| Compound | Symmetry | System | Functional | Remark | Highest Γ-point phonon frequency [cm^-1] | measured |
|---|---|---|---|---|---|---|
| α-PbO | P4/nmm | +3% uniaxial strain along [001] | rev-vdW-DF2 | without LO-TO splitting | 399 | - |
| rubidium iridium selenide RbIrSe<sub>2</sub> | R-3m | - | DFT (r2SCAN) | without LO-TO splitting | 214 | - |
| calcium lithium zinc phosphide Ca<sub>3</sub>Li<sub>2</sub>Zn<sub>2</sub>P<sub>4</sub> | P-3m1 | - | hybrid DFT (HSE06) | without LO-TO splitting | 505 | - |
| Lu-Zr-Rh compound Lu<sub>2</sub>ZrRh | P4/mmm | on the lattice of Hf2ZrRh | DFT (PBEsol) | without LO-TO splitting | 161 | - |
| NbSbP2O10 | P4mm, tetragonal | +0.8% isotropic strain within the (001) plane | DFT (PBEsol) | without LO-TO splitting | 1126 | - |
| HfNi2Cu | I-4m2 | - | DFT (PBEsol) | without LO-TO splitting | 224 | - |
| YAlSi<sub>2</sub>O<sub>7</sub> | C2 | - | MACE-MPA-0 (machine-learned potential) | without LO-TO splitting | 950 | - |
| Sr<sub>4</sub>SbCl<sub>5</sub> | Immm | - | r²SCAN+D3(BJ)-ATM | without LO-TO splitting | 205 | - |
| MgTi2O4 | Fd-3m | +2% uniaxial strain along [001] | DFT (PBEsol) | without LO-TO splitting | 640 | - |
| Ta-Ni compound Ta<sub>2</sub>Ni | I4/mmm | - | HSE12s | without LO-TO splitting | 192 | - |
| Cd-Zn-Sn compound CdZnSn | P6<sub>3</sub>mc | - | PET-MAD-S 1.6 (machine-learned potential) | without LO-TO splitting | 155 | - |
| LaSe2 | Immm | - | DFT (PBEsol) | without LO-TO splitting | 278 | - |
| silver magnesium gallium oxide AgMg<sub>2</sub>GaO<sub>4</sub> | I-42m | +3.38% shear strain between [001] and [100] | PET-OMAD-S (machine-learned potential) | without LO-TO splitting | 624 | - |
| titanium aluminum carbide Ti<sub>6</sub>Al<sub>2</sub>C | P4/mmm | - | DFT (PBEsol) | without LO-TO splitting | 710 | - |
| Ni-Sn compound Ni<sub>3</sub>Sn<sub>4</sub> | C2/m | +1.2% shear strain between [010] and [100] | PET-OMat-S (machine-learned potential) | without LO-TO splitting | 239 | - |
| SrNiTeO6 | P312 | +3.6% biaxial strain in the (0001) plane | DFT (r2SCAN) | without LO-TO splitting | 679 | - |
| Si<sub>4</sub>GeSn<sub>3</sub> | Cmm2 | +1.5% biaxial strain in the (001) plane | DFT (PBEsol) | without LO-TO splitting | 409 | - |
| BaMg2S3 | Immm | - | DFT (PBEsol) | without LO-TO splitting | 344 | - |
| Ca<sub>4</sub>TeSe<sub>3</sub> | R-3m | - | PET-OMat-S+D3(BJ) (machine-learned potential) | without LO-TO splitting | 256 | - |
| InGa3As4 | Pmm2 | +0.5% biaxial strain in the (010) plane | DFT (r2SCAN) | without LO-TO splitting | 262 | - |
| theta-Al2O3 | C2/m | -0.5% uniaxial strain along [010] | DFT (r2SCAN) | without LO-TO splitting | 845 | unstrained Al2O3 (corundum, R-3c): highest zone-centre phonon 751 cm⁻¹ (ceramic, Raman backscattering) |
| SbSBr | C2/m | at 8 GPa | r²SCAN+D3(BJ) | without LO-TO splitting | 344 | - |
| In<sub>3</sub>Ga<sub>3</sub>As<sub>2</sub>Sb<sub>4</sub> | P3m1 | - | DFT (r2SCAN) | without LO-TO splitting | 248 | - |
| lead zinc sulfide PbZn<sub>3</sub>S<sub>4</sub> | P-43m | - | MACE-MPA-0+D3(BJ) (machine-learned potential) | without LO-TO splitting | 298 | - |